TlBa2IO6 (Fm-3m) / r²SCAN / volume: 17.0 Å³/atom
Na2CdSn (F-43m) / r²SCAN / volume: 23.7 Å³/atom; vs measured: Na2CdSn (P63/mmc): volume 27.25 Å³/atom (diffraction)
PtSn2S6 (P-31m) / r²SCAN / volume: 23.6 Å³/atom
NdMnSi (P4/nmm) / r²SCAN / volume: 21.0 Å³/atom
Pd3H2 (P-3m1) / r²SCAN / volume: 9.9 Å³/atom
ThPtGe (P63/mmc) / r²SCAN / volume: 21.8 Å³/atom
LuBiSe3 (C2/m) / vdW-DF3-opt2 / volume: 27.9 Å³/atom
NaGe2N3 (Cmc21) / r²SCAN / volume: 12.2 Å³/atom
spinel Lu2CdSe4 / r2SCAN+rVV10 / volume: 27.2 Å³/atom
Cs2SnS3 (C2/m) / r2SCANh / volume: 37.1 Å³/atom
tetragonal CsAuI3 perovskite (I4/mmm) / r2SCAN+rVV10 / volume: 40.5 Å³/atom; vs measured: volume 41.49 Å³/atom (297 K, diffraction)
Y2Pt3Zn (Pmc21) / r²SCAN / volume: 19.5 Å³/atom